Calculated properties

Formula	Space group	Case	experiment	Functional	Remark	Volume [Å³ per atom]
YCd3	Fm-3m	at 3 GPa	YCd3 (Fm-3m) at ambient pressure: volume 25.45 Å³/atom (diffraction)	LDA	-	20.3
ordered In0.875Al0.125As	Pmm2, no. 25	-	-	PET-OMAD-S (machine-learned potential)	-	27.5
Al2Cu2Pd2Au3	P3m1, no. 156	-	-	PBEsol	-	14.8
ZrI4	P2/c, no. 13	-	-	PBE+D3(BJ)	-	39.7
rhombohedral GeSe	R3m, no. 160	-	GeSe (Pnma): volume 22.57 Å³/atom (diffraction)	LDA	-	21.5
CuNiCo	P3m1, no. 156	-	-	SevenNet-0 (machine-learned potential)	-	11.3
PtZrSe4	P-3m1, no. 164	[11-20] axis strained uniaxially by -2%	-	PBE+D3(BJ)	-	22.0
NiPt5Ge2Si2	Cm, no. 8	(001) biaxial strain, ε = -1%	-	SevenNet-l3i5 (machine-learned potential)	-	15.3
SnC	P3m1, no. 156	-	-	PET-OMat-S (machine-learned potential)	-	16.9
TlYBr4	Cmmm, no. 65	[001] axis strained uniaxially by +2.25%	-	PET-OMAD-S (machine-learned potential)	-	37.8
fluorite-type NiSi2	-	-	volume 13.17 Å³/atom (diffraction)	PBEsol	-	13.1
beta-AgI	-	input structure: wurtzite (B4)	volume 34.03 Å³/atom (diffraction)	vdW-DF	-	39.7
Re3B	Cmcm, no. 63	-	volume 12.21 Å³/atom (diffraction)	PBE+rVV10L	-	12.5
CuCoTi2	P4mm, no. 99	-	-	PET-OMat-S (machine-learned potential)	-	13.8
Hg2SSe	P3m1	-	-	revPBE+D3(BJ)	-	27.4
ordered PbHf0.5Ti0.5O3	P4/mmm, no. 123	-	-	SevenNet-0 (machine-learned potential)	-	13.5
wurtzite GaN	-	-	volume 11.52 Å³/atom (diffraction)	PBEsol	-	11.4
MgAl4GeN6	Cm	-	-	PET-OMAD-S (machine-learned potential)	-	10.9
SiGe	C2/c	-	-	GFN1-xTB (tight binding)	-	23.1
CdAu	P-6m2, no. 187	-	CdAu (Pm-3m): volume 18.30 Å³/atom (diffraction)	PBEsol	-	18.3
NiRuGe	P63/mmc, no. 194	-	-	PET-OMat-S (machine-learned potential)	-	13.2
ReK2I6	Fm-3m, no. 225	-	ReK2I6 (Pc): volume 38.75 Å³/atom (295 K, diffraction)	r2SCAN	not the ground state	40.9
Al3Cd5	Amm2, no. 38	(001) biaxial strain, ε = -1%	-	PBEsol	-	19.8
ordered NbW0.5Mo0.5S4	P3m1, no. 156	-	-	r²SCAN+D3(BJ)	-	18.6